Computed values

crystal & symmetry & system & expt. & method & remark & result \\
\hline
HfZr3O8 & I-42m & neutral native O interstitial, 24-atom host supercell, chemical potentials taken from the elemental phases & - & DFT-PBE & - & formation energy E_f 1.90 eV \\
alpha-cristobalite SiO2 & P41212 & - & SiO2 (P42/mnm): optical gap 8.75 eV (single crystal, 290 K, optical absorption threshold) & DFT (LDA) & - & calculated minimum direct band gap 5.581 eV \\
Pb3Sn2S2Te3 & C2 & - & - & DFT-PBEsol & - & calculated VBM–CBM gap 0.00 eV \\
GeSi2N4 & P21/m & (010)-oriented surface, thickness t = 7.4 Å & - & DFT-HSE06 & - & electron affinity (EA) 4.35 eV \\
BaNCSCl & P21/m & (010)-oriented surface, thickness t = 9.1 Å & - & DFT-PBE & - & electron affinity (EA) 1.71 eV \\
AuCu3-type LaPd3 & - & (111)-oriented surface, thickness t = 4.8 Å & - & DFT-PBEsol & - & mean density of states in a window of roughly ±0.2 eV centred on EF 0.334 states/eV per atom \\
CuPt-ordered InGaAs2 & R3m & (11-20) surface, 8.4 Å film & - & DFT-PBE & - & electron affinity (EA) 4.02 eV \\
Ga2TeSe & P3m1 & 2D sheet, 2 ML & - & PBE+D3 & - & electron affinity (EA) 3.90 eV \\
Te & - & (001) film, about 10 Å thick, with Se for the outermost Te & - & DFT-PBE & - & E_vac − EF 5.50 eV \\
Hg3S2Te & P3m1 & Zn-on-Hg substitution (next to 3 S and 1 Te), substitution level 1/12 & - & DFT-r2SCAN & - & unit cell dimension a 4.302 Å; cell parameter along the c axis 10.64 Å; average distance from the dopant site to its 4 nearest neighbors 2.482 Å; change in cell volume per atom -2.124 % \\
CsAuO & Cmcm & - & - & HSE06@PBE & - & calculated VBM–CBM gap 2.49 eV \\
w-BN & P63mc & C substituting for N, 4.17% C & - & PBEsol0 & doubtful & total spin moment ms of the cell 0.495 Bohr magnetons; highest spin moment of any atom 0.090 Bohr magnetons \\
chalcopyrite CuGaS2 & - & (110)-oriented surface, thickness t = 5.6 Å & - & DFT-PBEsol & - & electron affinity (EA) 4.66 eV \\
TiNiSi2 & Pmn21 & (100)-oriented surface, thickness t = 3.8 Å & - & DFT-PBEsol & - & mean density of states in a window of roughly ±0.2 eV centred on EF 0.629 states/eV per atom \\
FeCoPtNi & Pm & - & - & DFT-r2SCAN & - & mean density of states in a window of roughly ±0.4 eV centred on EF 0.786 states/eV per atom; spin polarization around the Fermi energy -60.42 %; highest spin moment of any atom 3.056 Bohr magnetons \\
BaReO3 & Pm-3m & - & - & LAK & doubtful & mean density of states in a window of roughly ±0.4 eV centred on EF 0.567 states/eV per atom \\
Pd2Ni5 & C2/m & (100)-oriented surface, thickness t = 8.3 Å & - & revPBE & - & mean density of states in a window of roughly ±0.2 eV centred on EF 1.628 states/eV per atom; spin polarization around the Fermi energy -79.10 %; highest spin moment of any atom 0.814 Bohr magnetons \\
BeZn2S2Te & Imm2 & neutral Zn vacancy (next to 4 S), 30-atom cell & - & DFT-PBE & - & average outward movement of the atoms coordinating the defect site -0.030 Å; largest displacement magnitude among host-lattice atoms 0.140 Å \\
AlBN2 & P3m1 & (11-20)-oriented surface, thickness t = 12.8 Å & - & DFT-PBEsol & - & surface formation energy 0.72 J m⁻² \\
BaPbTi2O6 & Pmm2 & neutral H interstitial, 30-atom host supercell, chemical potentials taken from the elemental phases & - & DFT-PBE & doubtful: it includes the strain energy of another functional's geometry & formation energy E_f 1.00 eV \\
BiSb3Te6 & P1 & - & BiSb3Te6 (alloy, R-3m): band gap 0.17 eV (FTIR absorption edge) & r2SCAN+D3(BJ)-ATM & - & calculated largest gap near EF 0.402 eV; calculated HOMO-LUMO energy gap ΔEHL 0.402 eV \\
B2 TaMo & - & Zr-on-Ta substitution, substitution level 1/16 & - & DFT-PBEsol & - & unit cell dimension a 3.202 Å; average distance from the dopant site to its 8 nearest neighbors 2.799 Å; change in cell volume per atom 0.495 % \\
GaAl3O6 & R3 & neutral Al monovacancy (site 1 of 3), 40-site supercell & GaAl3O6 (alloy, R-3c): band gap 7.88 eV (film, XPS energy-loss onset) & DFT-PBEsol & - & calculated largest gap near EF 4.424 eV; calculated HOMO-LUMO energy gap ΔEHL 0.000 eV \\
HfNbAlC & P-3m1 & - & - & WC & - & mean density of states in a window of roughly ±0.4 eV centred on EF 0.343 states/eV per atom \\